With r2SCAN, we obtain for Li2TeO4 (C2/c) a formation energy of -1.68 eV/atom.

Calculations on Ba5Nb2O10 (Pm) with r2SCAN yield a net magnetic moment of 0.00 μB/atom.

Calculations on Sr$_2$AlNbO$_6$ (strontium aluminum niobate) (R-3m, No. 166) with DD-r2SCANH with spin-orbit coupling yield a theoretical band gap of 4.28 eV.

With r2SCAN+rVV10, we obtain for YAuBi (F-43m, No. 216) a density of 10.15 g/cm³, a cohesive energy of 4.25 eV/atom and a states at Fermi level of 0.631 per eV per atom.

With VASP (PBEsol, Makov-Payne), we obtain for three-coordinated O vacancy next to Ti and Mg dopants in the polar phase of HfO$_2$ (Δμ(O) = −4 eV) a depth of the first electron of 1.50 eV, a correlation energy U of 0.734 eV and a binding energy of 1.89 eV.

Calculations on BeZnAl6As8 (P3m1) with r2SCAN yield a density of 3.93 g/cm³, an energy above competing phases of 90 meV/atom, a cohesive energy of 3.55 eV/atom and a states at Fermi level of 0.32 per eV per atom.

Calculations on the (110) L21 Ni$_2$ZnGe surface with PET-MAD (on structures that it relaxed, not DFT) yield a barrier to splitting gaseous H2 by a learned potential, which relaxed the structures of 0.00 eV and a barrier to splitting adsorbed H2 by a learned potential, which relaxed the structures of 0.10 eV.

With HSE06, we obtain for BaCaSe2 (R-3m) a theoretical band gap of 2.70 eV.

Calculations on beryllium-doped GaAs containing 20 mol% GaP, with a dopant concentration of 10^19 cm⁻³, after growth in 10^−1 bar of hydrogen at 900 °C and anion share 0.57 followed by annealing at 550 °C with VASP (PBEsol with hybrid band edges) yield a log10 of the holes per cm³ of 18.98, a log10 of the solubility per cm³ of 20.16 and a supersaturation of -0.498 eV.

With r2SCAN, we obtain for K$_2$Na$_2$WO$_5$ (C2/c, No. 15) a formation energy of -2.13 eV/atom.

Calculations on PbSn$_2$S$_6$ (P-31m, No. 162) with HSE06 yield a theoretical band gap of 1.31 eV.

With r2SCAN, we obtain for Er$_2$Ni$_2$I (P6$_3$/mmc, No. 194) a formation energy of -0.74 eV/atom.

Calculations on the (101) CaRhGe surface (Pnma, No. 62) with r2SCAN yield a surface energy of 0.78 J/m2.

Calculations on Hf$_2$GaN (P6$_3$/mmc, No. 194) with r2SCAN yield a theoretical band gap of 0.00 eV.

Calculations on ScBeAlC$_2$ (P2$_1$/m, No. 11) with r2SCAN yield a net magnetic moment of 0.00 μB/atom.

Calculations on the (100) surface of Ba3PbN (Pm-3m) with r2SCAN+rVV10 yield a surface energy of 0.57 J/m2.

Calculations on the (11-21) surface of ScIrSn (P-62m) with PET-MAD, on a structure that it relaxed and DFT didn't yield an adsorption energy of C by a learned potential, which relaxed the structure of 2.12 eV.

With a learned potential, on a structure that the potential relaxed and DFT didn't, we obtain for Li$_2$Y$_2$Cu$_2$P$_3$ (P-3m1, No. 164) a volume by a learned potential, on a structure that it relaxed and DFT didn't of 16.35 Å³ per atom, a formation energy by a learned potential, on a structure that it relaxed and DFT didn't of -1.070 eV per atom and an energy above rivals by a learned potential, on a structure that it relaxed and DFT didn't of 27 meV per atom.

With r2SCAN, we obtain for Hf2SiO6 (I41/a) a volume of 10.3 Å³/atom.

With r2SCAN, we obtain for L12 ScIr3 (Pm-3m) a net magnetic moment of 0.00 μB/atom.

Calculations on Na3PO4 (R3c) with r2SCAN yield a volume of 12.6 Å³/atom.

Calculations on PbMgGe$_2$Cl$_{14}$ (P-3, No. 147) with vdW-DF-cx yield a density of 2.63 g/cm³ and an energy above competing phases of 51 meV/atom.

Calculations on rock-salt barium selenide (Fm-3m, No. 225) with r2SCAN yield an electronic permittivity by r2SCAN of 4.79. In the lab, it shows an electronic permittivity of 4.97 (rock-salt).

Calculations on beryllium-doped GaP with a dopant concentration of 10^17.4 cm⁻³, annealed at 375 °C after growth at 1000 °C, an anion share of 0 and a hydrogen partial pressure of 10^−1.5 bar with HSE (33% exact exchange) defect energies in mass action yield a log10 of the holes per cm³ of 17.36, a log10 of the compensating charge per cm³ of 12.31, a log10 of the solubility per cm³ of 18.83 and a supersaturation of -0.687 eV.

Calculations on BaAgBi (P4/nmm, No. 129) with r2SCAN yield a volume of 33.2 Å³/atom. Experiment gives BaAgBi (P63/mmc) a volume of 32.17 Å³/atom (293 K, diffraction).

With r2SCAN, we obtain for Si: silicon with 1 H added and 2 Si removed, in charge state −1, structure 99f872 an energy from the start of -1.57 eV.

With PBE, we obtain for RhIrB$_2$ (P-6m2, No. 187) a formation energy of -0.30 eV/atom.

Calculations on zinc-blende beryllium telluride with r2SCAN+rVV10 yield a density of 5.06 g/cm³ and a cohesive energy of 3.66 eV/atom. Measurements on it find a density of 5.09 g/cm³ (zincblende, calculated (X-ray) density) and a cohesive energy of 661 kJ/mol (heats of formation).

Calculations on KAg2ScCl6 (P21) with r2SCAN+rVV10 yield a volume of 23.6 Å³/atom.

With r2SCAN, we obtain for Os$_2$TaAl (Fm-3m, No. 225) a volume of 14.8 Å³/atom.

With VASP (PBEsol with hybrid band edges), we obtain for zinc-doped GaSb with a dopant concentration of 10^19.15 cm⁻³, annealed at 400 °C after growth at 500 °C, an anion share of 0.7 and a hydrogen partial pressure of 10^−1 bar a log10 of the holes per cm³ of 19.15, a log10 of the compensating charge per cm³ of 14.47 and a supersaturation of -0.419 eV.

With r2SCAN+rVV10, we obtain for Th2Al2C3 (Pnnm) a density of 8.38 g/cm³, an energy above competing phases of -45 meV/atom, a cohesive energy of 6.66 eV/atom and a states at Fermi level of 0.07 per eV per atom.